Ta₃Nb₂Te₄ [Cm, no. 8] by r2SCAN meta-GGA (remark: doubtful: it relaxed to a cell whose proportions differ from the given one's by over 8%) => ΔH_f -0.3 eV atom⁻¹
TaNbIn [I4mm, no. 107] by N12 (remark: doubtful: it includes the strain energy of another functional's geometry) => ΔH_f 0.0 eV atom⁻¹
Zn2Cd3HgS4Se2 [P1] by PET-OMat-S (machine-learned potential) => ΔH_f -0.6 eV atom⁻¹
Y3AlN4 [Pm-3m] by HSE06 hybrid DFT => ΔH_f -1.5 eV atom⁻¹
CsRb₃Gd₄Se₈ [R3̄m, no. 166] by r2SCAN meta-GGA => ΔH_f -2.0 eV atom⁻¹
Sn₂TiO₄ [P4₂/mbc, no. 135] by DFT-LDA (remark: doubtful: it includes the strain energy of another functional's geometry) => ΔH_f -2.4 eV atom⁻¹
SrGe₂As₂ [R3̄m, no. 166], 2D sheet, layer number N = 1 by rev-vdW-DF2 => ΔH_f -0.3 eV atom⁻¹
In4GaPSb4 [Cm] by r²SCAN+D3(BJ) => ΔH_f -0.2 eV atom⁻¹
YNbSe₄ [I4₁/a, no. 88] by r2SCAN meta-GGA => ΔH_f -1.2 eV atom⁻¹
SrCaZnAs₂ [Cmc2₁, no. 36] by DFT (PBEsol) => ΔH_f -1.0 eV atom⁻¹
Ta₃W₄ [I4/mmm, no. 139] by PET-MAD-S 1.6 (machine-learned potential) => ΔH_f -0.1 eV atom⁻¹
Y₂VAsO₈ [I4̄m2, no. 119] by vdW-DF-cx (remark: doubtful: it includes the strain energy of another functional's geometry) => ΔH_f -2.8 eV atom⁻¹
YTaO₄ [Pmn2₁, no. 31] by r2SCAN meta-GGA => ΔH_f -3.3 eV atom⁻¹ [experiment: YTaO4 (M' monoclinic, P2/c): formation enthalpy -2067 kJ/mol (powder, 298 K, oxide melt solution calorimetry with literature oxide enthalpies)]
PbHgSSe [P3m1, no. 156] by DFT (PBEsol) => ΔH_f -0.3 eV atom⁻¹
InCrS₃ [Cmc2₁, no. 36], 2D sheet, layer number N = 1 by DFT-LDA (remark: doubtful: it includes the strain energy of another functional's geometry) => ΔH_f -0.6 eV atom⁻¹
Mn₄PdNi₅ [Pmmm, no. 47] by r2SCAN meta-GGA (remark: doubtful: it relaxed to a cell whose proportions differ from the given one's by over 8%) => ΔH_f -0.2 eV atom⁻¹
YScIrNi [F4̄3m, no. 216] by HSE06 hybrid DFT (remark: doubtful: it includes the strain energy of another functional's geometry) => ΔH_f -0.7 eV atom⁻¹
LuAlTa2O8 [P2] by WC (remark: doubtful: it includes the strain energy of another functional's geometry) => ΔH_f -3.1 eV atom⁻¹
Ti₃Fe₅RuGe₃ [Imm2, no. 44] by r2SCAN meta-GGA => ΔH_f -0.4 eV atom⁻¹
BaMg₆Ag₂Au₂ [Amm2, no. 38] by HSE06 hybrid DFT (remark: doubtful: it includes the strain energy of another functional's geometry) => ΔH_f -0.4 eV atom⁻¹
Mg₄Cu₂Zn [R3̄m, no. 166] by PET-OMAD-S (machine-learned potential) => ΔH_f 0.0 eV atom⁻¹
MgHg2S3 [Imm2] by r²SCAN-L (remark: doubtful: it includes the strain energy of another functional's geometry) => ΔH_f -0.6 eV atom⁻¹
Nb₃Mo₂CrN₆ [C2/m, no. 12] by DFT (PBEsol) (remark: not the ground state; doubtful) => ΔH_f -0.9 eV atom⁻¹
Ba₂Pd₆SiAs [R3̄m, no. 166] by HSE06 hybrid DFT (remark: doubtful: it includes the strain energy of another functional's geometry) => ΔH_f -0.9 eV atom⁻¹
SrCa₃Ag₂Pd₂ [P4̄m2, no. 115] by MACE-MPA-0 (machine-learned potential) => ΔH_f -0.5 eV atom⁻¹
Ti2CrIr [Fm-3m] by r2SCAN meta-GGA => ΔH_f -0.6 eV atom⁻¹
SrCaPtLi [Cm, no. 8] by r²SCAN-L (remark: doubtful: it includes the strain energy of another functional's geometry) => ΔH_f -0.5 eV atom⁻¹
Ta4AuSiC2 [P-6m2] by MACE-MPA-0 (machine-learned potential) => ΔH_f -0.5 eV atom⁻¹
InGaAl₁₀Sb₂As₁₀ [Fmm2, no. 42] by r2SCAN meta-GGA => ΔH_f -0.5 eV atom⁻¹
Al₄SnGeTe₂ [I4̄, no. 82] by DFT (PBEsol) => ΔH_f -0.1 eV atom⁻¹
SnGeTe₃ [P3̄1m, no. 162] by HSE06 hybrid DFT (remark: doubtful: it includes the strain energy of another functional's geometry) => ΔH_f -0.1 eV atom⁻¹
Ag₄Cu₃ [C2/m, no. 12] by r²SCAN+SOC => ΔH_f 0.1 eV atom⁻¹